## rhombohedral Ti-V-Mo compound Ti₂VMo₂ (R3̄m, #166)
DFT-PBEsol results
volume: 15.0 Å³/atom

## orthorhombic Ba₂La₂O₅ (barium lanthanum oxide) (Pnma, #62)
r2SCAN+rVV10 results
volume: 20.4 Å³/atom

## orthorhombic LaTeI (Pmmn, #59)
hybrid DFT (HSE06) results
volume: 49.1 Å³/atom

## sulvanite-type Cu₃TaS₄ (P4̄3m, #215)
hybrid DFT (HSE06) results
volume: 21.7 Å³/atom

## triclinic Ba₄YAu₇F₃₂ (barium yttrium gold fluoride) (P1, #1), spin polarisation off
DFT (r2SCAN) results
volume: 16.6 Å³/atom

## tetragonal Mg-Pt-In compound Mg₂Pt₃In (P4/mmm, #123)
r2SCAN+rVV10 results
volume: 16.0 Å³/atom

## orthorhombic CdInSbTe (Pmn2₁, #31)
DFT (r2SCAN) results
volume: 35.3 Å³/atom

## cubic Sr₁₅PbGe₁₆O₄₈ (Fm3̄m, #225)
r2SCANh results
volume: 10.9 Å³/atom

## rhombohedral BiScO₃ (bismuth scandium oxide) (R3c, #161)
hybrid DFT (HSE06) results
volume: 13.9 Å³/atom
measured: BiScO3 (C2): volume = 13.73 Å³/atom (diffraction)

## Cu3In2GaSe6 (C2)
r2SCAN+rVV10 results
volume: 23.3 Å³/atom

## Cs2S2 (Immm)
r2SCAN+rVV10 results
volume: 41.5 Å³/atom
measured: volume = 43.97 Å³/atom (diffraction)

## tetragonal YAu₂Si₂ (yttrium gold silicide) (I4/mmm, #139)
DFT (r2SCAN) results
volume: 18.4 Å³/atom

## orthorhombic Sr-Ag-In compound Sr₁₁Ag₄In₉ (Cmmm, #65)
DFT (r2SCAN) results
volume: 31.0 Å³/atom

## triclinic Na₂Mn₃O₇ (sodium manganese oxide) (P1̄, #2)
r2SCAN+U results
volume: 11.4 Å³/atom
measured: volume = 11.43 Å³/atom (diffraction)

## monoclinic Ti₂O₃ (titanium oxide) (C2/c, #15)
r2SCAN+U results
volume: 10.8 Å³/atom
measured: Ti2O3 (R-3c): volume = 10.53 Å³/atom (diffraction)

## monoclinic ZnBe₂Te₃ (zinc beryllium telluride) (Cc, #9)
DFT (r2SCAN) results
volume: 24.5 Å³/atom